Simulation summary

When InIrY2 (P4/mmm) is calculated with PBEsol, the ΔH_f is -0.67 eV atom⁻¹.

We ran r2SCAN+D3(BJ) on W2TiSb (P42/mmc) and found that its DOS within ~0.2 eV of E_F is 0.480 states/eV per atom.

We ran PBEsol on ferroelectric LiTaO3 (R3c) (-1.6% biaxial strain in the (10-10) plane) (remark: without LO-TO splitting) and found that its ω_max(Γ) is 915 cm-1.

We ran HSE06 on chalcopyrite cadmium germanium phosphide (I-42d) (ε_biax = +1% in the (001) plane) and found that its cell parameter a is 5.820 Å, its c is 10.72 Å, its crystal density is 4.520 g/cm^3, its avg. NN distance r_NN is 2.401 Å, its shortest Cd–X distance (X in the first shell) is 2.580 Å and its longest Cd bond length in the first coordination shell is 2.580 Å. Experiment gives unstrained CdGeP2 (I-42d) a = 5.741, c = 10.775 Å. Experiment gives unstrained CdGeP2 (chalcopyrite, I-42d) a density of 4.62 g/cm³ (from lattice constants).

When Mo3Ta2C2N3 (P-6m2) is calculated with PBEsol, the bulk modulus K is 360 GPa.

We ran rVV10 on AgCuTe4O10 (P-1) and found that its crystal density is 5.774 g/cm^3, its avg. NN distance r_NN is 1.949 Å, its cell parameter a is 5.401 Å, its lattice constant b is 6.738 Å, its c is 7.770 Å and its average distance from the Te site to its 3 nearest neighbors is 1.950 Å.

We ran BEEF-vdW on Al6P5As (P3m1) and found that its volume is 21.3 Å³ per atom.

We ran PBEsol on SnIn2Br2I2 (C2/m) and found that its frequency of the lowest Γ-point optical mode (negative values denote imaginary frequencies) is 28.38 cm-1.

When Mo4PdSi5 (P4/mmm) is calculated with r2SCAN, the DOS within ~0.2 eV of E_F is 0.762 states/eV per atom.

When sodium hexafluorotitanate (P-31m) is calculated with r2SCAN, the largest normal-mode wavenumber at the simulation cell's Brillouin-zone center is 604.0 cm-1.

When AgLi2SbS4 (I-42m) (keeping the Li2AgAsS4 lattice) is calculated with r2SCAN, the avg. NN distance r_NN is 2.365 Å and the average distance from the Sb site to its 4 nearest neighbors is 2.340 Å.

We ran HSE06 on InGa2SbN4 (R3m) and found that its calculated band gap is 0.00 eV.

When In5SnSb3Te (P1) (-2.4% uniaxial strain along [010]) is calculated with HSEsol (remark: doubtful: the gap is so narrow that the bands may be crossed or inverted), the calculated minimum vertical band gap is 0.158 eV.

We ran r2SCAN+D3(BJ) on Zn3GaAlS6 (R3m) (remark: doubtful: the gap is so narrow that the bands may be crossed or inverted) and found that its calculated minimum vertical band gap is 0.041 eV.

When Sn2Ge2S3Se (Cm) (ε_biax = +1% in the (001) plane) is calculated with r2SCAN (remark: doubtful: it relaxed to a cell whose proportions differ from the given one's by over 8%), the frequency of the lowest Γ-point optical mode (negative values denote imaginary frequencies) is 55.51 cm-1.

When zincblende aluminum arsenide ((110) in-plane biaxial strain of +1.5%, no out-of-plane cell relaxation) is calculated with GW (G0W0@HSE06), the calculated minimum vertical band gap is 3.016 eV. When unstrained AlAs (zincblende, F-43m) is measured, the smallest direct gap is 3.14 eV (300 K, transmission).

We ran PBEsol on Al2Ga4P3As3 (P-4m2) and found that its m_h* (harmonic average over directions) is 0.202 m₀, its Voigt–Reuss–Hill shear modulus is 45.92 GPa, its Young's modulus (Voigt–Reuss–Hill average) is 115.1 GPa, its C11 is 148.2 GPa and its C12 is 29.02 GPa.

We ran r2SCAN on CdPb3STe3 (R3m) and found that its m_h* (harmonic average over directions) is 0.310 m₀.

We ran PET-OMat-S (machine-learned potential) on VAl3Fe6Si2 (Cmmm) (+0.8% [001] uniaxial strain) and found that its frequency of the lowest Γ-point optical mode (negative values denote imaginary frequencies) is 183.2 cm-1.

When ZnIr2Ge (Fm-3m) is calculated with SOGGA, the volume is 13.6 Å³ per atom.

We ran r2SCAN on Fr2SeS2 (Cmc21) and found that its avg. NN distance (S) is 2.232 Å.

We ran HSE06+BSE on Al2GaScN4 (P-42m) and found that its n_BSE(589 nm) is 2.435.

We ran r2SCAN on Cd3ZnSe4 (P3m1) and found that its volume is 27.3 Å³ per atom.

When MoW2B2 (P4/mbm) is calculated with PBEsol+DMFT, the largest paramagnetic-state d-shell local moment at long times is 0.061 Bohr magnetons, the maximum short-time (τ = 0) d-shell moment is 1.693 Bohr magnetons and the mass enhancement factor is 1.033.